Calculated properties

1. O [#92]: rVV10+SOC magnetic moment 1.00 μB/atom
2. Cr3MnSe8 [#166], -4.5% equibiaxial strain in (0001), other strain components zero: rev-vdW-DF2 magnetic moment 0.76 μB/atom
3. CoCuIr4Ru2 [#21]: TM magnetic moment 0.19 μB/atom
4. NpI3 [P63/m]: WC (remark: not the ground state) magnetic moment 1.00 μB/atom
5. Zr4TiCrN6 [C2/m]: WC magnetic moment 0.13 μB/atom
6. MgO6TaV2 [#146]: HSE06 magnetic moment 0.50 μB/atom
7. CrPRu [#62], under 5 GPa: LMBJ magnetic moment 0.00 μB/atom
8. FeInMn [#62]: PBEsol magnetic moment 1.82 μB/atom
9. FeRhNi2 [P4/mmm]: r2SCAN+SOC magnetic moment 1.37 μB/atom
10. IrCo7 [Fm-3m]: LDA magnetic moment 1.35 μB/atom
11. Al2NdNi [#63]: PBEsol magnetic moment 0.91 μB/atom
12. CoFeGeV [#99]: r2SCAN magnetic moment 0.52 μB/atom [experiment: CoFeGeV (alloy, Im-3m): saturation moment per atom 0.4481 μB (100 K, magnetization isotherm to 3 T)]
13. AlO8Ta2Ti [#3]: HSE06 magnetic moment 0.08 μB/atom
14. Ag2Co5Ir [#38]: optPBE-vdW magnetic moment 1.18 μB/atom
15. BaFeO6SrY [#216]: HSE06 magnetic moment 0.30 μB/atom
16. Fe4InTi [#216]: HSE06 (remark: doubtful) magnetic moment 1.58 μB/atom